Computed values

Ti5VNiPd in Pmm2, +1.5% (100) biaxial strain / PBEsol / volume 14.9 Å³ per atom
LuCuGe in P6_3mc / r2SCAN / volume 17.6 Å³ per atom
LaGe5 in Immm, +0.75% biaxial strain in the (100) plane / PBEsol / volume 20.7 Å³ per atom
NaSrIrH6 in F-43m / SevenNet-l3i5 (machine-learned potential) / volume 11.8 Å³ per atom
HfNb2Mo3 in Cmmm / r2SCAN / volume 17.2 Å³ per atom
W2Ru3Ag3 in Amm2 / PET-OMAD-S (machine-learned potential) / volume 15.0 Å³ per atom
CsCl-type iron monoaluminide / MS-B86bl / volume 11.7 Å³ per atom [experimental value: volume = 12.32 Å³/atom (diffraction)]
Mg5ZnO6 in R32, -0.5% (0001) biaxial strain / WC / volume 11.2 Å³ per atom
CaMnSe2O8 in C2/m / SCAN+rVV10 / volume 13.7 Å³ per atom
tialite (dialuminium titanium pentaoxide) / rigid-ion Morse (force field) (remark: doubtful: it relaxed to a cell whose proportions differ from the given one's by over 8%) / volume 10.2 Å³ per atom
Cs2ScAlTe4 in C2 / MACE-MPA-0 (machine-learned potential) / volume 44.3 Å³ per atom
LiSbF6 in Fm-3m / r²SCAN+D3(BJ)-ATM / volume 14.7 Å³ per atom
Na2PbGeS4 in I-42m / PBEsol / volume 23.6 Å³ per atom
LaNiCuGa in R3m, -1.5% [1-100] uniaxial strain / r2SCAN / volume 18.8 Å³ per atom
Zr2AuAl3 in R-3m / r²SCAN+SOC / volume 17.6 Å³ per atom
MnNi7 in Fm-3m, -1.5% (001) biaxial strain / r²SCAN+rVV10 / volume 10.6 Å³ per atom
SrMgS2O8 in R-3, -1.5% (0001) biaxial strain / HISS / volume 11.6 Å³ per atom
BN in F-43m / r²SCAN+rVV10 / volume 5.9 Å³ per atom [experimental value: volume = 5.91 Å³/atom (diffraction)]
silver tetrachloroaluminate (AgAlCl4) in I-4 / PET-OMAD-S+D3(BJ) (machine-learned potential) (remark: doubtful: it relaxed to a cell whose proportions differ from the given one's by over 8%) / volume 25.0 Å³ per atom
ZrMoS4 in R3m / HSE06+D3(BJ) / volume 18.6 Å³ per atom
Al2BP2As in I-4m2, -1% [100] uniaxial strain / PBEsol+D3(BJ) / volume 17.6 Å³ per atom
ScCuIn in P6_3/mmc / AM05 / volume 18.2 Å³ per atom
CsNaPH in P3m1, at 2 GPa / optB88-vdW / volume 24.5 Å³ per atom
SnZrS2Te2 in Cm / HSE06+D3(BJ) / volume 26.1 Å³ per atom